* TiIrO4 [Cmmm]: SevenNet-l3i5 (machine-learned potential) (remark: without LO-TO splitting) highest zone-center phonon frequency 730 cm⁻¹
* orthorhombic HfNiGeSi [No. 31]: MACE-MPA-0 (machine-learned potential) (remark: without LO-TO splitting) highest zone-center phonon frequency 306 cm⁻¹
* orthorhombic WMo2Si6 [No. 21]: PET-OMAD-S (machine-learned potential) (remark: without LO-TO splitting) highest zone-center phonon frequency 409 cm⁻¹
* BiSbSe2Te [R3m]: optB88-vdW (remark: without LO-TO splitting) highest zone-center phonon frequency 172 cm⁻¹ [experiment: highest zone-centre phonon = 186.6 cm⁻¹ (5 K, polarised Raman scattering)]
* rhombohedral GaAlAsBi [No. 160]: DFT-LDA (remark: without LO-TO splitting) highest zone-center phonon frequency 348 cm⁻¹
* orthorhombic Fe3PtNi2 [No. 65]: SevenNet-0 (machine-learned potential) (remark: without LO-TO splitting) highest zone-center phonon frequency 234 cm⁻¹
* trigonal Hf2TiC3 [No. 164]: DFT (PBEsol) (remark: without LO-TO splitting) highest zone-center phonon frequency 680 cm⁻¹
* tetragonal TiNbO4 [No. 113]: DFT (PBE) (remark: without LO-TO splitting) highest zone-center phonon frequency 631 cm⁻¹
* tetragonal NiIn2 [No. 140]: DFT (PBEsol) (remark: without LO-TO splitting) highest zone-center phonon frequency 209 cm⁻¹
* monoclinic BiSbSe2I2 [No. 11]: PET-OMat-S+D3(BJ) (machine-learned potential) (remark: without LO-TO splitting) highest zone-center phonon frequency 203 cm⁻¹
* tetragonal IrPd2NiGe2 [No. 129]: DFT (PBEsol) (remark: without LO-TO splitting) highest zone-center phonon frequency 290 cm⁻¹
* monoclinic Co3NiSi2 [No. 11]: PET-OMat-S (machine-learned potential) (remark: without LO-TO splitting) highest zone-center phonon frequency 409 cm⁻¹